Computed values

Q: What does HSE06@PBE give for BeZnSe2 [P3m1]?
A: The calculated energy gap is 3.13 eV.

Task: estimate the GGA-PBEsol result for a freestanding sheet of Ga₂Sb₂S₃Te₂Se.
Answer: average nearest-neighbor distance 2.486 Å, thickness excluding van der Waals radii 6.975 Å, lattice parameter a 3.736 Å, b lattice parameter 14.82 Å and average Ga-site bond length (5 nearest neighbors) 2.622 Å

Q: What does HSE06@PBE give for AlGaSe₃ [Cm]?
A: The calculated minimum direct band gap is 1.638 eV.

Task: estimate the PET-OMat-S (machine-learned potential) result for MnRuCo2Pb2 [P-3m1] (+0.75% uniaxial strain along [1-100]).
Answer: strain energy 0.348 meV/atom and uniaxial tensile stress (negative in compression) 0.925 GPa

Task: estimate the PET-OMat-S (machine-learned potential) result for rutile GeO₂ (under 5 GPa).
Answer: lowest zone-center optical phonon frequency (negative if imaginary) 122.1 cm⁻¹

Task: estimate the MS2 result for Pb3Hf2TiO9 [P4/mmm] (at 12 GPa).
Answer: volume 12.5 A^3/atom

Q: What does GGA-PBEsol give for Ba2Zr6BCl17 [I4/m] (-1.2% biaxial strain in the (110) plane)?
A: The strain energy is 1.921 meV/atom and the average in-plane stress (σ_xx + σ_yy)/2 (tensile > 0) is -0.729 GPa.

Task: estimate the r²SCAN result for Co2Ni3Si10 [I4/mmm] (-3% biaxial strain in the (001) plane).
Answer: volume 12.4 A^3/atom

Task: estimate the GGA-PBE result for NbAlPb₂O₆ [P4/mmm] ((100) biaxial strain, ε = +2%).
Answer: lattice parameter c 8.049 Å, ρ_calc 8.139 g cm⁻³, average nearest-neighbor distance 2.118 Å, minimum first-shell distance around Nb 1.966 Å, maximum first-shell bond length around niobium 2.032 Å and strain perpendicular to the (100) plane -1.332 %

Task: estimate the rev-vdW-DF2 result for GeHf₅N₈ [I4̄] (remark: doubtful).
Answer: m_h* (harmonic average over directions) 1.630 m₀

Task: estimate the SCAN result for Fe₄DyLu [F4̄3m] ((001) biaxial strain, ε_∥ = +2.4%, ε_⊥ = 0).
Answer: density of states within about 0.2 eV of the Fermi energy 0.999 states/eV per atom, spin polarisation near the Fermi level -39.27 % and maximum spin magnetic moment on a single atom 5.440 μ_B

Q: What does GGA-PBE give for Nb₂TaN₃ [C2/m] (under 2.5 GPa)?
A: The lattice parameter a is 5.437 Å, the b lattice parameter is 9.286 Å, the lattice parameter c is 5.394 Å, the ρ_calc is 10.54 g cm⁻³, the average nearest-neighbor distance is 2.178 Å and the minimum first-shell distance around N is 2.157 Å.

Q: What does WC give for In2PSb [P3m1]?
A: The density of states within about 0.2 eV of the Fermi energy is 0.063 states/eV per atom.

Q: What does WC give for MoHfO₅ [C2/m] (Cm-type order, 86% pairs of dissimilar atoms) (remark: doubtful: it includes the strain energy of another functional's geometry)?
A: The energy per atom referenced to the Pm atomic arrangement is -65.53 meV/atom.

Q: What does PBE+U give for Ni₄MgO₆ [Cmcm]?
A: The maximum spin magnetic moment on a single atom is 1.660 μ_B.

Q: What does GGA-PBE give for MoTaN [P4/nmm] (+1.6% [100] uniaxial strain)?
A: The density of states within about 0.2 eV of the Fermi energy is 0.268 states/eV per atom, the strain energy is 4.165 meV/atom and the uniaxial tensile stress (negative in compression) is 6.689 GPa.

Task: estimate the SevenNet-0+D3(BJ) (machine-learned potential) result for 1T-HfSe₂ [P3̄m1] ((0001) biaxial strain, ε = +1.5%) (remark: without LO-TO splitting).
Answer: ω_max(Γ) 200 cm⁻¹

Task: estimate the GGA-PBEsol result for RbLaAu4O8 [I-4] (-3.6% biaxial strain in the (001) plane).
Answer: strain energy 18.16 meV/atom and average in-plane stress (σ_xx + σ_yy)/2 (tensile > 0) -5.574 GPa

Task: estimate the GGA-PBEsol result for AuAgTe [Cmcm].
Answer: lattice parameter a 4.403 Å, b lattice parameter 8.592 Å, lattice parameter c 7.787 Å, ρ_calc 9.750 g cm⁻³, average nearest-neighbor distance 2.693 Å and minimum first-shell distance around Au 2.689 Å

Task: estimate the GGA-PBEsol result for KCaPbNbO6 [F-43m].
Answer: volume 13.7 A^3/atom

Task: estimate the r²SCAN result for TlSbO₃ [R3̄].
Answer: m_h* (harmonic average over directions) 0.828 m₀

Q: What does LDA give for TiHfPb₂O₆ [P4/mmm]?
A: The volume is 12.7 A^3/atom.

Q: What does PET-MAD-S 1.6 (machine-learned potential) give for YAgCs₂Cl₆ [P4/mmm] (remark: without LO-TO splitting)?
A: The ω_max(Γ) is 292 cm⁻¹.

Task: estimate the r²SCAN+rVV10 result for monoclinic NbAlO₄ [C2/m] ((001) biaxial strain, ε = -1.5%).
Answer: strain energy 7.034 meV/atom and average in-plane stress (σ_xx + σ_yy)/2 (tensile > 0) -6.506 GPa

Q: What does CHGNet 0.3.0 (machine-learned potential) give for cubic BN ((001) biaxial strain, ε = +2%)?
A: The volume is 6.0 A^3/atom.
In the lab, unstrained BN (F-43m) shows a volume of 5.91 Å³/atom (diffraction).

Q: What does PBE+D3(BJ) give for WNbS₄ [Cm] (+2.4% [001] uniaxial strain)?
A: The volume is 18.1 A^3/atom.

Q: What does GGA-PBE give for La₂RuBiO₆ [R3] (under 5 GPa)?
A: The density of states within about 0.2 eV of the Fermi energy is 0.361 states/eV per atom, the spin polarisation near the Fermi level is -98.20 % and the maximum spin magnetic moment on a single atom is 0.770 μ_B.

Task: estimate the GGA-PBE result for GaP [F-43m] (on the lattice of InP).
Answer: G_H 32.44 GPa, aggregate Young's modulus Y (VRH) 61.45 GPa, C11 58.42 GPa, C12 -1.43 GPa, C44 34.24 GPa and Poisson's ratio ν_H in the Hill approximation -0.053
Experimentally, unstrained GaP (zincblende, F-43m) has a shear modulus of 58 GPa (isotropic polycrystal average), a Young's modulus of 142.9 GPa (isotropic polycrystal average) and a Poisson's ratio of 0.307.

Q: What does GGA-PBEsol give for CuPdCo [P3̄m1] ((0001) biaxial strain, ε = +1.5%) (remark: doubtful)?
A: The strain perpendicular to the (0001) plane is -1.151 %.

Task: estimate the PET-OMAD-S (machine-learned potential) result for Zn₂Cd₄S₅Te [P3m1].
Answer: E_form -0.61 eV per atom

Task: estimate the GGA-PBEsol result for TaSi₂CGe₂ [P3m1].
Answer: density of states within about 0.2 eV of the Fermi energy 0.355 states/eV per atom

Q: What does GGA-PBEsol give for GeC [P3m1] ((0001) biaxial strain, ε = -3%)?
A: The static ε_r is 10.7.